YNiGe2 (No. 166) was studied in HSE12, where its volume equals 17.5 Å³/atom.
Within PBEsol, Cs2ZnMgI2Br4 (No. 139) is found to have a volume of 32.6 Å³/atom.
Within MACE-MPA-0 (machine-learned potential), ScZrLiZn (No. 99) (remark: doubtful: it relaxed to a cell whose proportions differ from the given one's by over 8%) is found to have a volume of 19.1 Å³/atom.
LuAuO2 (No. 194) was studied in r2SCAN+D3(BJ), where its volume equals 15.5 Å³/atom.
Within AM05, K3O4Br (No. 139) is found to have a volume of 23.2 Å³/atom.
Within r2SCAN+SOC, LuCuAl (P63/mmc) is found to have a volume of 18.3 Å³/atom.
Within r²SCAN, GeO2 (C2/m) is found to have a volume of 9.8 Å³/atom. Experiment gives GeO2 (P42/mnm) a volume of 9.21 Å³/atom (diffraction).
ScGeTe3 (No. 162) was studied in r2SCAN+rVV10, where its volume equals 31.3 Å³/atom.
Within HISS, Mg2Sc2Pd (I4/mmm) is found to have a volume of 21.4 Å³/atom.
Within r2SCAN+SOC, HfTaW (No. 74) is found to have a volume of 18.9 Å³/atom.
Ti2VAu (No. 123) was studied in mBEEF, where its volume equals 15.6 Å³/atom.
MoNb2W3 (No. 123) was studied in HSE06, where its volume equals 16.3 Å³/atom.
Sc3ZnIn2 (No. 123) was studied in r2SCAN+D3(BJ)+SOC, where its volume equals 20.5 Å³/atom.
Within LDA, B2PSb (No. 160) is found to have a volume of 14.2 Å³/atom.
Ti3Mo3Ge2Si (No. 189) (uniaxially strained by -1% along [0001]) was studied in mBEEF, where its volume equals 15.0 Å³/atom.
Within HSEsol, La4Cu2LiZnSi4 (Imm2) is found to have a volume of 21.5 Å³/atom.
Within PET-MAD-S 1.6 (machine-learned potential), GaAl2P3 (No. 44) is found to have a volume of 20.4 Å³/atom.
LaPtBN (No. 129) was studied in MACE-MPA-0 (machine-learned potential), where its volume equals 14.7 Å³/atom.
Within PBEsol, B2PAs (P-4m2) (-2.4% uniaxial strain along [100]) is found to have a volume of 12.3 Å³/atom.
CsRbNa2Cd2O4 (Cm) was studied in AM05, where its volume equals 19.4 Å³/atom.
Within rMS-RPBEl, Y2Ni4Si2AsP (No. 38) is found to have a volume of 14.8 Å³/atom.
Ga4SnSb2Se (No. 121) was studied in r²SCAN, where its volume equals 27.9 Å³/atom.
Within r²SCAN, InScCu2O2Te2 (P4mm) (at 15 GPa) is found to have a volume of 15.3 Å³/atom.
Hf2TiV3In2C2 (No. 69) was studied in r²SCAN, where its volume equals 15.2 Å³/atom.